Calculated properties

compound & space group & case & experimental value & method & remark & result \\
\hline
Heusler TiFe2Sn & - & -2.4% biaxial strain in the (001) plane, other dimensions held & - & r2SCAN & - & nearest-neighbor distance averaged over all atoms 2.554 Å; shortest Ti–X distance (X in the first shell) 2.554 Å; longest Ti–X distance (X = first-shell neighbor) 2.554 Å \\
trigonal GaAlSb2 & P3m1 & - & - & PBE & doubtful: the gap is so narrow that the bands may be inverted & directional harmonic mean hole mass ⟨1/mh*⟩⁻¹ 0.060 m₀ \\
rock-salt LaS & Fm-3m & - & - & LDA & - & mean density of states in a window of roughly ±0.2 eV centred on EF 0.557 states/eV per atom; mean Fermi velocity ⟨vF⟩ 7.088 10⁵ m/s \\
SrAg2Zn2 & I4/mmm & - & - & PET-OMAD-S (machine-learned potential) & - & K0 58 GPa \\
cubic Cu2NiAg & F-43m & - & - & PBE & - & unit cell dimension a 5.952 Å; crystallographic density Dx 9.252 g cm⁻³; nearest-neighbor distance averaged over all atoms 2.577 Å \\
RbBiO2 & R-3m & - & - & PBE & - & directional harmonic mean hole mass ⟨1/mh*⟩⁻¹ 1.931 m₀ \\
B4N3P & Amm2 & - & - & vdW-DF-cx & - & directional harmonic mean hole mass ⟨1/mh*⟩⁻¹ 0.291 m₀ \\
tetragonal W2N & I41/amd & - & W2N (Fm-3m): formation enthalpy -17 kcal/mol (298 K) & r2SCAN & doubtful: it includes the strain energy of another functional's geometry & heat of formation -0.11 eV/atom \\
cubic perovskite BaZrO3 & - & - & shear modulus 103 GPa (cubic perovskite), Young's modulus 240.5 GPa (polycrystal, 96% dense, 298 K) & PBE & - & directional harmonic mean hole mass ⟨1/mh*⟩⁻¹ 1.230 m₀; Voigt–Reuss–Hill shear modulus 94.38 GPa; Young's modulus (Voigt–Reuss–Hill average) 233.7 GPa; single-crystal elastic constant C11 289.7 GPa; single-crystal elastic constant C12 78.28 GPa \\
hexagonal Ta4WN5 & P-6m2 & -1% uniaxial strain along [0001] & - & PBEsol & - & volume per atom 10.5 Å3/atom \\
ZnSnN2 & R3m & - & - & PBE+D3 & - & heat of formation 0.08 eV/atom \\
W2Se3S & - & 2D sheet & - & GFN1-xTB (tight binding) & - & computed min. direct gap 2.080 eV \\